Computed values

PBE+D3 gives MgIn2N2 (space group R-3m) a formation energy of -0.2 eV per atom.
GGA-PBE gives Al4Co2IrNi (space group Pmm2) (remark: doubtful: it includes the strain energy of another functional's geometry) a formation energy of -0.7 eV per atom.
MACE-MPA-0 (machine-learned potential) predicts that HfTa (space group R-3m) has a formation energy of 0.2 eV per atom.
GGA-PBEsol gives ZrCo2 (space group Fd-3m) a formation energy of -0.4 eV per atom. Measurements on it find a formation enthalpy of -107 kJ/mol (298 K, direct synthesis calorimetry).
GGA-PBE predicts that AsCo3Tb (space group P4/nmm) has a formation energy of -0.4 eV per atom.
PBE+D3(BJ) gives HfTe2 (space group P-3m1) a formation energy of -0.8 eV per atom.
PET-OMAD-S (machine-learned potential) gives WHfS2Te2 (space group P-6m2) (remark: doubtful: it includes the strain energy of another functional's geometry) a formation energy of -0.6 eV per atom.
LDA predicts that ordered Sc0.75In0.25N (space group Pm-3m) has a formation energy of -1.7 eV per atom.
PBE+D3 predicts that GaHgSSe (space group P3m1) (remark: doubtful: it includes the strain energy of another functional's geometry) has a formation energy of -0.2 eV per atom.
MACE-MPA-0 (machine-learned potential) gives ordered In0.5Ga0.5P0.5As0.5 (space group C2) (C2 ordering) a formation energy of -0.3 eV per atom.
MACE-MPA-0 (machine-learned potential) gives LaO6Sc2Y (space group R32) a formation energy of -3.6 eV per atom.
GGA-PBEsol gives ZrMoGeSi3 (space group Amm2) a formation energy of -0.4 eV per atom.
LDA gives Ga4Se3S (space group P3m1) a formation energy of -0.6 eV per atom.
GGA-PBE predicts that ordered Sc0.5In0.5N (space group Cm) (remark: doubtful: it includes the strain energy of another functional's geometry) has a formation energy of -0.8 eV per atom.
vdW-DF-cx predicts that zinc-blende barium monosulfide has a formation energy of -2.1 eV per atom. In the lab, BaS (Fm-3m) shows a formation enthalpy of -460 kJ/mol (298 K).
r²SCAN gives C2In2Mn3Re3 (space group P4mm) (remark: not the ground state; doubtful) a formation energy of 0.1 eV per atom.